Simulation summary

| formula | space group | case | experiment | functional | remark | calculated band-gap energy [eV] |
|---|---|---|---|---|---|---|
| tetragonal HfPdCu | P4/mmm | - | - | optB86b-vdW | - | 0.00 |
| tetragonal PdAu4Ag4 (100) | I4/mmm | 8.6 Å film | - | PBEsol | - | 0.00 |
| TlSe-type KInS2 (101) | - | 12.6 Å film | - | PBEsol | - | 2.16 |
| orthorhombic Sr2CdAs2 | Cmc21 | - | - | HLE16 | - | 1.30 |
| orthorhombic IrGe4 (001) | Ccce | 8.5 Å film | - | HSEsol | - | 0.00 |
| monoclinic SnGeBi4Se8 | Cm | - | - | r²SCAN+D3(BJ) | - | 0.16 |
| rhombohedral Ta4Mo (10-11) | R-3m | 11.5 Å film | - | HSE06 | - | 0.00 |
| Al4N2PAs | P3m1 | (11-20) surface, 7.0 Å film | - | HSE06 | - | 2.24 |
| trigonal Mg2Ir3Sb (10-10) | P-3m1 | 7.7 Å film | - | HISS | - | 0.00 |
| monoclinic Pd2AsTe | P21/c | - | - | HSE12s | - | 0.00 |
| monoclinic In5P3As2 (100) | C2 | 4.7 Å film | In5P3As2 (alloy, F-43m): band gap = 0.93 eV (film, 4 K, photoluminescence) | PBEsol | - | 0.00 |
| Sn3Ge5C2 | Imm2 | (010) surface, 7.7 Å film | - | PBEsol | - | 0.00 |
| Rb2NaLiTe2 | P-4m2 | - | - | r²SCAN | - | 2.70 |
| orthorhombic YAlO3 (010) | Pmc21 | 11.3 Å film | - | HSEsol | - | 5.16 |
| ZrSc7Si | Fmm2 | - | - | r²SCAN | - | 0.00 |
| hexagonal Hf3Zr3CoIn2 | P-62m | - | - | r²SCAN | - | 0.00 |
| MnAu5Cu6 | Immm | (001) surface, 11.8 Å film | - | PBEsol | - | 0.00 |
| monoclinic CaTl2Br4 (100) | C2/m | 12.2 Å film | - | r²SCAN+SOC | - | 3.62 |
| monoclinic Pt2Ni5Ga2 (001) | C2/m | 11.0 Å film | - | HSE06 | - | 0.00 |
| tetragonal Mn3Fe (100) | I4/mmm | 3.5 Å film | - | PBEsol | doubtful | 0.00 |
| Hf2CSe MAX phase (11-20) | - | 8.5 Å film | - | PBEsol | - | 0.00 |
| tetragonal NiCu3 (110) | P4/mmm | 7.1 Å film | bulk Cu0.75Ni0.25 (alloy, Fm-3m): band gap = 0 eV (metallic, no gap) | mBEEF | - | 0.00 |
| Ti2NiPtGe2 | P-4m2 | - | - | HISS | - | 0.58 |
| Pd3Te2 | Ibam | - | - | PBEsol+DMFT | - | 0.00 |